- Cu2BaSiSe4 [I222], -0.8% uniaxial strain along [100]: DFT (r2SCAN) atomic volume 25.5 Å³/atom
- GaTi2Mg [I-4m2]: DFT-PBEsol atomic volume 16.6 Å³/atom
- Mg6Te5Se [C2/m], -3.6% uniaxial strain along [010]: hybrid DFT (HSE06) atomic volume 24.5 Å³/atom
- Mo3Ta4Nb2 [P-3m1]: DFT-PBEsol atomic volume 16.7 Å³/atom
- Mg7Se5Te2 [R3m], +1% uniaxial strain along [11-20]: DFT-PBEsol atomic volume 28.2 Å³/atom
- Ti4NbCu3 [P4/mmm]: DFT-PBEsol atomic volume 14.7 Å³/atom
- Pt4SiGe3 [Pm], +2% biaxial strain in the (100) plane: DFT-PBEsol atomic volume 16.2 Å³/atom
- NbZrCAs [P3m1]: PET-MAD-S 1.6 (machine-learned potential) atomic volume 15.3 Å³/atom
- Zn5Pd4Rh [P4/mmm], +1% uniaxial strain along [001]: DFT-PBEsol atomic volume 13.6 Å³/atom
- MoZnF6 [R-3]: PET-OMat-S (machine-learned potential) atomic volume 14.5 Å³/atom
- MoCl3 (molybdenum trichloride) [Pm-3m]: DFT (LDA) atomic volume 25.7 Å³/atom [measured: MoCl3 (C2/c): volume 22.32 Å³/atom (diffraction)]
- HfW2TaC4 [C2/m]: DFT (r2SCAN) atomic volume 11.0 Å³/atom
- Ag5Pd4 [Immm], -3% biaxial strain in the (100) plane: hybrid DFT (HSE06) atomic volume 16.0 Å³/atom
- SnPd3Sr4 [Pmm2]: DFT-PBEsol atomic volume 28.6 Å³/atom
- ZrPt4S7Se3 [P3m1]: rev-vdW-DF2 atomic volume 19.6 Å³/atom
- α-tantalum, +0.5% biaxial strain in the (111) plane: hybrid DFT (HSE06) atomic volume 18.1 Å³/atom [measured: unstrained Ta (Im-3m): volume 18.06 Å³/atom (diffraction)]
- Ni12AlAgCu2 [P-1], -1.5% biaxial strain in the (010) plane: DFT (r2SCAN) atomic volume 11.0 Å³/atom
- ReHf2S3Se3 [Cm]: r²SCAN+D3(BJ) atomic volume 21.7 Å³/atom
- SnPd4Ag [F-43m]: rMS-RPBEl atomic volume 17.1 Å³/atom
- CoHf6Te2 [P-62m]: r²SCAN+rVV10 atomic volume 20.1 Å³/atom
- PtHfSr2O6 [Fm-3m], at 10 GPa: MACE-MPA-0 (machine-learned potential) atomic volume 12.7 Å³/atom
- Ge2Si3C7 [Amm2], at 2 GPa: r²SCAN+rVV10 atomic volume 12.9 Å³/atom
- Ti2AlC [R3m]: DFT-PBEsol atomic volume 13.6 Å³/atom
- Sn4MoS8Se2 [P3m1]: r²SCAN+rVV10 atomic volume 22.6 Å³/atom
- ZnRh6Ir [P4/mmm]: r²SCAN+SOC atomic volume 13.8 Å³/atom
- Ba4P2S [Fd-3m]: DFT-PBEsol atomic volume 40.6 Å³/atom
- PbGe4SiN8 [I-4], +1.6% uniaxial strain along [001]: DFT (r2SCAN) atomic volume 12.0 Å³/atom
- NiCo5Ir4 [P4/mmm]: DFT (r2SCAN) atomic volume 12.6 Å³/atom
- Pd4Zn3Al [I4/mmm]: DFT-PBEsol atomic volume 13.8 Å³/atom
- L12 LaSn3 [Pm-3m]: DFT (r2SCAN) atomic volume 27.6 Å³/atom [measured: volume 27.17 Å³/atom (diffraction)]
- AlGaN2 [P3m1], P3m1 order with 12% unlike pairs: DFT-PBEsol atomic volume 10.9 Å³/atom
- Pd9Fe7 [I4/mmm]: MEAM (force field) (remark: not the ground state; doubtful: it relaxed to a cell whose proportions differ from the given one's by over 8%) atomic volume 13.8 Å³/atom